First-principles data

Calculations on ordered Ge0.75Si0.25 (P-6m2, no. 187) with DFT-PBEsol yield a calculated energy gap between occupied and unoccupied states of 0.193 eV.
Calculations on neutral interstitial Br (Br_i) in ordered BiBr0.5I2.5 (Cm, no. 8) (relative to the pure elements, supercell of 24 atoms) with DFT (LDA) (remark: doubtful) yield a defect formation energy of 0.16 eV.
With DFT-PBEsol, we obtain for BeCd4Zn3Te8 (Pm, no. 6) a calculated max. energy gap near E_F of 1.080 eV and a calculated energy gap between occupied and unoccupied states of 1.080 eV.
Calculations on MoPt2-type VPt2(010) surface (Immm, no. 71) (9.4 Å thick) with DFT-PBEsol yield a mean nearest-neighbor separation of 2.623 Å, a distance between the top and bottom atomic planes of the slab of 7.560 Å and a minimum nearest-neighbour distance of 2.576 Å.
With HSEsol, we obtain for the (001) surface of rutile TiO2 (P42/mnm) (4.4 Å film) a calculated band gap E_g of 2.88 eV. Experiment gives bulk TiO2 (rutile, P42/mnm) a band gap of 3.0 eV.
With PBE+D3(BJ), we obtain for wurtzite cadmium sulphide(11-20) surface (P6_3mc, no. 186) (10.3 Å thick) an IP of 6.04 eV. In experiments on CdS (P63mc), the ionisation energy is 7.21 eV.
With revPBE, we obtain for iron platinum(11-20) surface (R-3m, no. 166) (9.4 Å thick) a total magnetic moment per atom of 1.63 μ_B/atom.
With DFT-PBEsol, we obtain for NiSi (Pmmn) a V/N of 11.3 A^3/atom. In the lab, NiSi (Pnma) shows a volume of 12.15 Å³/atom (diffraction).
Calculations on GeSc2Se2Te2 (Imm2, no. 44) with DFT-PBE yield a lattice parameter a of 5.689 Å, a lattice parameter b of 5.774 Å, a c of 11.32 Å, a density of 5.142 g/cm³, a mean nearest-neighbor separation of 2.725 Å and a minimum nearest-neighbour distance of 2.651 Å.
With DFT (r2SCAN), we obtain for Si3C(11-20) surface (R3m, no. 160) (6.6 Å thick) an electron work function of 4.85 eV.
Calculations on cobalt aluminide(001) surface (C2/m, no. 12) (11.6 Å thick) with DFT-PBEsol yield a total magnetic moment per atom of 0.19 μ_B/atom.
Calculations on Hg replacing Al (Hg_Al) in AlInGa2O6 (R3, no. 146) (1-in-4 replacement) with PBEsol+D3(BJ) (remark: doubtful: it includes the strain energy of another functional's geometry) yield a substitution energy E_sub of 8.44 eV.